{"compound": "barium aluminum tin oxide BaAl₂SnO₆", "space_group": "P4/mmm", "method": "vdW-DF-C09", "average volume per atom [Å^3/atom]": 10.9}
{"compound": "GaAlPSb", "space_group": "Pmm2", "method": "LDA", "average volume per atom [Å^3/atom]": 23.8}
{"compound": "ZrO₂ (zirconium oxide)", "space_group": "P4₂/nmc", "lab value": "volume = 11.13 Å³/atom (diffraction)", "method": "PET-OMAD-S (machine-learned potential)", "average volume per atom [Å^3/atom]": 11.1}
{"compound": "intermetallic Ag₇CuNi₄Sn₄", "space_group": "Pm", "system": "biaxial ε∥ = -1%, (010) plane", "method": "MACE-MPA-0 (machine-learned potential)", "average volume per atom [Å^3/atom]": 16.7}
{"compound": "BaGe (barium monogermanide)", "space_group": "Cmcm", "system": "under uniaxial strain of +1% in the [001] direction", "lab value": "unstrained BaGe (Cmcm): volume = 32.45 Å³/atom (diffraction)", "method": "PBEsol", "average volume per atom [Å^3/atom]": 32.1}
{"compound": "HgBa₂Ca₂Cu₃O₈", "space_group": "P4/mmm", "system": "biaxial ε∥ = -0.75%, (100) plane", "method": "PBEsol", "average volume per atom [Å^3/atom]": 14.6}
{"compound": "CuBS₂", "space_group": "I4̄2d", "method": "PW91", "average volume per atom [Å^3/atom]": 14.3}
{"compound": "potassium lanthanum titanium oxide KLaTi₂O₆", "space_group": "Pmm2", "method": "PBEsol", "average volume per atom [Å^3/atom]": 11.8}
{"compound": "AgTe₂Se", "space_group": "I4/mmm", "system": "under uniaxial strain of -4.5% in the [001] direction", "method": "PBEsol", "average volume per atom [Å^3/atom]": 24.4}
{"compound": "gallium aluminum nitride Ga₂AlN₃", "space_group": "Cm", "method": "PBE", "average volume per atom [Å^3/atom]": 11.4}
{"compound": "Al₂GeSiO₇", "space_group": "Cm", "method": "PBEsol", "average volume per atom [Å^3/atom]": 10.6}
{"compound": "A15 triniobium germanide", "system": "biaxial ε∥ = -1%, (110) plane", "lab value": "unstrained Nb3Ge (Pm-3n): volume = 17.25 Å³/atom (diffraction)", "method": "LDA", "average volume per atom [Å^3/atom]": 16.0}
{"compound": "barium gold indium arsenide BaAuInAs₂", "space_group": "P3m1", "system": "under uniaxial strain of +3% in the [0001] direction", "method": "rev-vdW-DF2", "average volume per atom [Å^3/atom]": 28.6}
{"compound": "HfZrO₄ (hafnium zirconate)", "space_group": "I4̄2m", "method": "LDA", "average volume per atom [Å^3/atom]": 10.7}
{"compound": "B2 AuZn", "space_group": "Pm-3m", "system": "at 5 GPa", "lab value": "AuZn (Pm-3m) at ambient pressure: volume = 15.48 Å³/atom (diffraction)", "method": "LDA", "average volume per atom [Å^3/atom]": 14.5}
{"compound": "tin silicide SnSi₁₁", "space_group": "Cm", "system": "biaxial ε∥ = +1.5%, (001) plane", "method": "PBEsol", "average volume per atom [Å^3/atom]": 21.5}
{"compound": "BaPbO₃ (barium lead oxide)", "space_group": "Imma", "lab value": "volume = 15.44 Å³/atom (diffraction)", "method": "MACE-MPA-0 (machine-learned potential)", "average volume per atom [Å^3/atom]": 16.4}
{"compound": "Sb4S3Te3", "space_group": "Immm", "system": "at 4 GPa", "method": "LDA", "average volume per atom [Å^3/atom]": 24.0}
{"compound": "zinc-blende mercury(II) selenide", "lab value": "volume = 28.15 Å³/atom (diffraction)", "method": "PBE", "average volume per atom [Å^3/atom]": 30.8}
{"compound": "δ2-molybdenum mononitride", "system": "under uniaxial strain of -3% in the [0001] direction", "lab value": "unstrained MoN (P63mc): volume = 10.01 Å³/atom (diffraction)", "method": "PET-OMAD-S (machine-learned potential)", "average volume per atom [Å^3/atom]": 9.7}
{"compound": "Bi₄Sb₂Te₅Se", "space_group": "P3m1", "system": "biaxial ε∥ = +3%, (0001) plane", "method": "SevenNet-0+D3(BJ) (machine-learned potential)", "average volume per atom [Å^3/atom]": 32.8}
{"compound": "intermetallic Cr₃Fe₃GaBi", "space_group": "Pm", "method": "PBEsol", "average volume per atom [Å^3/atom]": 13.0}
{"compound": "intermetallic Ga₄Sn₃Pb", "space_group": "I4̄2m", "system": "at p = 0.5 GPa", "method": "MACE-MPA-0 (machine-learned potential)", "average volume per atom [Å^3/atom]": 24.3}
{"compound": "intermetallic Y₄FePb₁₂", "space_group": "Im3̄m", "method": "PBE", "average volume per atom [Å^3/atom]": 28.8}